[DFT-PBEsol] ordered Hf0.25Ti0.75O2 (Cmmm), uniaxially strained by -1.5% along [010]: average volume per atom = 10.7 A^3/atom
[PET-OMat-S (machine-learned potential)] L12 FePt3 (remark: not the ground state): average volume per atom = 14.9 A^3/atom; vs experiment: volume 14.42 Å³/atom (diffraction)
[PET-MAD-S 1.6 (machine-learned potential)] ordered In0.4Ga0.2Al0.4As (R3m): average volume per atom = 25.1 A^3/atom
[DFT-PBE] ordered Cd0.5Mg0.5CS3 (R-3), biaxially strained by -0.5% in the (0001) plane: average volume per atom = 19.7 A^3/atom
[DFT-PBEsol] MoP5V4 (R-3m), 8 GPa: average volume per atom = 13.1 A^3/atom
[DFT-PBE] ordered Hf0.5Zr0.5O2 (P-4m2): average volume per atom = 11.4 A^3/atom
[PBE+D3(BJ)] 2H-SnS2 (P-3m1), +1.6% biaxial strain in the (0001) plane: average volume per atom = 22.9 A^3/atom
[DFT-PBEsol] O4TeZr (Cmmm): average volume per atom = 13.5 A^3/atom
[PET-MAD-S 1.6 (machine-learned potential)] ordered Zr0.5Hf0.5GeSi (C2), uniaxially strained by -0.75% along [001]: average volume per atom = 17.1 A^3/atom
[SevenNet-l3i5 (machine-learned potential)] As2CrMn (Pnnm): average volume per atom = 16.3 A^3/atom
[DFT-PBE] SrPbTi2O6 (Pmm2), at 16 GPa: average volume per atom = 11.5 A^3/atom
[optB88-vdW] Ca2ZnN2 (I4/mmm), +1.2% uniaxial strain along [110]: average volume per atom = 16.1 A^3/atom; vs experiment: unstrained Ca2ZnN2 (I4/mmm): volume 16.26 Å³/atom (diffraction)
[DFT-PBEsol] LiZnAuSn (F-43m), at 3 GPa: average volume per atom = 16.6 A^3/atom
[rVV10] AsIPbSr (Pmm2): average volume per atom = 46.5 A^3/atom
[DFT-PBE] CaPbSn2O6 (I-42m): average volume per atom = 13.5 A^3/atom
[GFN1-xTB (tight binding)] Bi2Te3 (R-3m): average volume per atom = 30.2 A^3/atom; vs experiment: volume 33.95 Å³/atom (diffraction)
[PET-OMat-S (machine-learned potential)] W3Mo5N8 (P3m1): average volume per atom = 10.2 A^3/atom
[DFT (LDA)] PbTe2Zn (P3m1): average volume per atom = 27.4 A^3/atom
[MACE-MPA-0 (machine-learned potential)] ordered Hf0.5Ti0.5S2 (P2_1/m): average volume per atom = 19.1 A^3/atom
[SevenNet-l3i5 (machine-learned potential)] AuCu4Y (F-43m), biaxially strained by +1.5% in the (001) plane: average volume per atom = 15.3 A^3/atom
[PET-OMat-S (machine-learned potential)] NbO8Ru2W (P2/m) (remark: doubtful: it relaxed to a cell whose proportions differ from the given one's by over 8%): average volume per atom = 11.5 A^3/atom
[rigid-ion Morse (force field)] ordered Mg0.5Zn0.5Sn0.5Ge0.5O3 (R3), 4 GPa: average volume per atom = 10.3 A^3/atom
[DFT-PBEsol] AlNbRu6 (P4/mmm), biaxially strained by +3.6% in the (001) plane: average volume per atom = 14.2 A^3/atom
[PBE+U] F13Mn4Na (I-4): average volume per atom = 12.0 A^3/atom
[PET-OMat-S (machine-learned potential)] C7Nb3Ta2V2 (R3m), uniaxially strained by -2% along [0001]: average volume per atom = 10.6 A^3/atom
[DFT-PBE] Al4As3B4P5 (P3m1): average volume per atom = 17.0 A^3/atom
[DFT-PBEsol] ordered InSe0.5S0.5 (Pmn2_1): average volume per atom = 24.4 A^3/atom
[DFT-PBEsol] MnP-type PdSn: average volume per atom = 19.0 A^3/atom; vs experiment: volume 18.74 Å³/atom (diffraction)
[DFT (LDA)] HfSSe (P3m1): average volume per atom = 22.0 A^3/atom
[PBE+D3] trigonal Se (P3_221): average volume per atom = 25.6 A^3/atom; vs experiment: volume 27.10 Å³/atom (diffraction)
[DFT-PBEsol] Co3Ni2Si10 (C2/m), uniaxially strained by -2% along [001]: average volume per atom = 12.5 A^3/atom
[Tersoff (force field)] SiO2 (Pna21), +1.5% uniaxial strain along [001]: average volume per atom = 15.9 A^3/atom; vs experiment: unstrained SiO2 (P3221): volume 12.56 Å³/atom (diffraction)